{"compound": "InGa3Se3S", "space_group": "P3m1", "system": "neutral S vacancy, under +2% of biaxial strain in the (0001) plane (on the ordered crystal's own axes), 32-atom cell", "method": "HSE06@PBE", "calculated widest band gap in the vicinity of the Fermi level [eV]": 0.583, "calculated occupied-unoccupied gap [eV]": 0.443}
{"compound": "AgCuS", "space_group": "Cmcm", "system": "(100) surface, 3.9 Å film", "method": "PBEsol", "surface energy σ [J m-2]": 0.3}
{"compound": "GaSe", "system": "neutral Se vacancy in a sheet, 36-atom cell", "method": "HSE06@PBE", "remark": "doubtful: differences from other cells or methods may come from unequal k-meshes, smearings or other settings", "ionization potential (IP) [eV]": 5.7}
{"compound": "anti-CdI2-type Ta2C", "method": "PBE", "unit-cell edge length a [Å]": 3.124, "unit-cell parameter c [Å]": 4.962, "D_calc [g cm⁻³]": 14.80, "average nearest-neighbour interatomic distance [Å]": 2.197, "minimum distance between any two atoms [Å]": 2.197, "experiment": "a = 3.091 Å (α, hexagonal), density 15.1 g/cm³ (298 K)"}
{"compound": "HfNbCN", "space_group": "R3m", "method": "r2SCAN", "unit-cell edge length a [Å]": 3.186, "unit-cell parameter c [Å]": 15.72}
{"compound": "K2TaNbO6", "space_group": "R3m", "method": "PBE", "static dielectric constant ε_0": 49, "experiment": "KTa0.50Nb0.50O3 (alloy): static permittivity 290 (at 12.5 GHz, 350 nm film on R-plane sapphire, resonant cavity)"}
{"compound": "cubic KRbHfCl6", "space_group": "No. 216", "method": "PBE", "maximum zone-centre vibrational frequency of the computational cell [1/cm]": 321.2, "G_H [GPa]": 5.44, "Young's modulus E in the Hill approximation [GPa]": 13.97, "polycrystalline Poisson's ratio ν (Hill average)": 0.285, "longitudinal acoustic velocity (polycrystalline average) [km/s]": 2.407, "transverse sound velocity v_t of the polycrystalline aggregate [km/s]": 1.321}
{"compound": "rhombohedral BiSbI6", "space_group": "No. 146", "method": "PBE+D3(BJ)", "average volume per atom [Å³ per atom]": 41}
{"compound": "4H-CdI2", "space_group": "P63mc", "method": "PBEsol+D3(BJ)", "calculated direct band gap [eV]": 2.289, "experiment": "smallest direct gap 3.8 eV (at an unstated temperature, by optical reflectivity, on a single crystal)"}
{"compound": "triclinic In2Ga4ScAlO12", "space_group": "No. 1", "method": "PBE0", "calculated VBM–CBM gap [eV]": 4.1}
{"compound": "hexagonal NbWS4", "space_group": "No. 187", "system": "Ta atom occupying a Nb lattice site (Ta_Nb), 11.1% Ta substitution", "method": "PBE+D3(BJ)", "mean density of states in a window of roughly ±0.4 eV centred on E_F [states/eV per atom]": 0.348}
{"compound": "tetragonal KNa2SbS4", "space_group": "No. 121", "system": "(001)-oriented surface, 7.8 Å thick film", "method": "PBEsol", "average nearest-neighbour interatomic distance [Å]": 2.580, "slab thickness between the outermost nuclei [Å]": 6.390, "minimum distance between any two atoms [Å]": 2.340}